First-principles data

| Formula | Space group | Case | Theory | Remark | Result | observed |
|---|---|---|---|---|---|---|
| Mn3Sn | P63/mmc | -1% biaxial strain in the (0001) plane | PBEsol | - | strain perpendicular to the (0001) plane 0.560 % | - |
| In8GeSiO16 | P-1 | - | PW91 | doubtful: it includes the strain energy of another functional's geometry | enthalpy of formation -1.58 eV/atom | - |
| CdI2-type SnSe2 | - | at 6 GPa | LDA | - | volume 21.9 A^3/atom | SnSe2 (P-3m1) at ambient pressure: volume 25.73 Å³/atom (diffraction) |
| Cd2HgSSe2 | Imm2 | - | PBE | - | density 5.904 g/cm^3; mean nearest-neighbour (NN) spacing 2.614 Å; lattice parameter along the a axis 4.342 Å; lattice constant b 13.02 Å; c-axis length 6.124 Å; avg. NN distance at the Hg site (4 neighbors) 2.663 Å | - |
| Pb2Cd4SeS5 | P3m1 | at the lattice parameters of Cd4Hg2SeS5 | PBEsol | - | mean nearest-neighbour (NN) spacing 2.528 Å; avg. NN distance at the Pb site (4 neighbors) 2.723 Å | - |
| Zn3P2 | P-3m1 | - | PBEsol | - | enthalpy of formation -0.07 eV/atom | Zn3P2 (P42/nmc): formation enthalpy -159.1 kJ/mol (298 K) |
| Al2Mo4CO | P-3m1 | - | PBEsol | - | density 7.556 g/cm^3; mean nearest-neighbour (NN) spacing 2.314 Å; lattice parameter along the a axis 2.862 Å; c-axis length 14.43 Å; avg. NN distance at the Mo site (3 neighbors) 2.167 Å | - |
| NaLaTe2 | R-3m | - | HSE06@PBE | - | computed band gap E_g 2.03 eV | - |